Calculated properties

Calculations on the cesium rubidium chloride Cs₂RbCl₃ in I4/mmm with r²SCAN+D4+SOC (remark: doubtful: it includes the strain energy of another functional's geometry) yield a formation energy of -2.26 eV/atom.
With LAK, we obtain for ZB GaAs an isotropic Poisson ratio (VRH) of 0.215, a Vickers hardness (empirical model) of 7.117 GPa, a polycrystalline longitudinal sound velocity of 5.081 km/s, an isotropic aggregate V_S of 3.062 km/s and a Debye temperature (elastic) of 350.0 K. Experimentally, it has a Poisson's ratio of 0.29 (sphalerite), a Vickers hardness of 6.8 GPa (load 0.5 N, 295 K), a longitudinal speed of sound of 5.12 km/s, a transverse speed of sound of 3.35 km/s (single crystal, 300 K, piezoelectrically active shear mode) and a Debye temperature of 344 K (0 K).
With PBE+D3(BJ), we obtain for the vanadium rhenium sulfide VReS₄ in P-6m2 ((0001) biaxial strain, ε_∥ = +3%, ε_⊥ = 0) a mean NN distance of 2.375 angstrom, a d_min(Re–first shell) of 2.393 angstrom and a longest Re–X distance (X = first-shell neighbor) of 2.393 angstrom.
With SevenNet-0 (machine-learned potential), we obtain for a sheet of SnMoTe4 a lowest zone-center optical phonon frequency (negative if imaginary) of 28.46 cm^-1.
With TPSS, we obtain for TiTaC2 in P4/mmm an electronic density of states near the Fermi level (within about 0.2 eV) of 0.299 states/eV per atom and an average Fermi velocity of 6.941 10⁵ m/s.
With PBEsol, we obtain for CdHgS2 in F-43m an energy per atom referenced to the R3m atomic arrangement of 0.013 meV per atom.
With MACE-MPA-0 (machine-learned potential), we obtain for the lanthanum iridium boride LaIr₃B₂ in P6/mmm a formation energy of -0.65 eV/atom.
Calculations on orthorhombic LaTaO₄ with r2SCAN (remark: doubtful: it includes the strain energy of another functional's geometry) yield a formation energy of -3.56 eV/atom.
Calculations on Fe3SnSi in R3m (+2% biaxial strain in the (0001) plane, other dimensions held) with PBE (remark: doubtful) yield a strain energy of 10.74 meV per atom.
Calculations on the platinum bismuth antimonide PtBiSb in R3 (biaxially strained by -1.5% in the (0001) plane) with PBEsol yield an electronic density of states near the Fermi level (within about 0.4 eV) of 0.266 states/eV per atom, a strain energy of 4.698 meV per atom and an average in-plane normal stress (+ tensile, − compressive) of -2.330 GPa.
With PBE, we obtain for Sn₃Ge₄Si₃ in Cm a formation energy of 0.09 eV/atom.
With PBE, we obtain for Co₈Si₃Ge in Pm (biaxially strained by +0.5% in the (001) plane) an electronic density of states near the Fermi level (within about 0.4 eV) of 0.981 states/eV per atom, a spin polarization near the Fermi level of -15.07 %, a maximum spin magnetic moment on a single atom of 0.597 Bohr magnetons, a strain energy of 0.565 meV per atom and an average in-plane normal stress (+ tensile, − compressive) of 1.587 GPa.
With PBE0@PBE, we obtain for the magnesium zinc oxide MgZn₅O₆ in Cm a calculated bandgap energy of 3.53 eV.
Calculations on CdMnSeTe in R3m (FM spin arrangement) with PBE yield a total magnetic moment per atom of 1.25 μB per atom.
With r2SCAN, we obtain for Sc5YN6 in C2/m a calculated bandgap energy of 0.31 eV.
With RPBE, we obtain for the manganese cadmium telluride MnCdTe₂ in P-3m1 (remark: without LO-TO splitting) a highest Γ-point phonon frequency of 155 cm^-1.
With LAK, we obtain for Li2MnV3O8 in R3m (at 2 GPa, started as R3m) a maximum spin magnetic moment on a single atom of 4.261 Bohr magnetons.
Calculations on the barium calcium titanium oxide BaCaTi₂O₆ in P4/mmm (+0.5% [110] uniaxial strain) with r2SCAN yield a calculated bandgap energy of 2.24 eV.
Calculations on rhombohedral BiFeO₃ (at 3 GPa) with PBEsol yield a total magnetic moment per atom of 0.00 μB per atom. When BiFeO3 (perovskite) is measured, the saturation moment per atom is 0.01 μB (in a saturating field, 5 K, weak ferromagnetism of canted antiferromagnet, epitaxial film, SQUID magnetometry).
Calculations on Hf₂SiN₄ in Cc with AM05 yield a hole effective mass m_h* harmonically averaged over directions of 2.059 m_0.
Calculations on the barium zirconium titanium oxide Ba₂ZrTiO₆ in P4mm ((001) biaxial strain, ε_∥ = +2%, ε_⊥ = 0) with PBE yield a mean NN distance of 2.180 angstrom, a d_min(O–first shell) of 1.793 angstrom and a longest O–X distance (X = first-shell neighbor) of 2.157 angstrom.
Calculations on orthorhombic NiGe in Pnma with PBEsol yield a formation energy of -0.38 eV/atom.
With LDA, we obtain for WMoSe₂Te₂ in P-6m2 (biaxially strained by +0.75% in the (0001) plane) a hole effective mass m_h* harmonically averaged over directions of 0.512 m_0.
With PBEsol, we obtain for Cd3Zn3S5Se in P3m1 (+3% uniaxial strain along [11-20]) an electron effective mass m* of 0.13 m_0.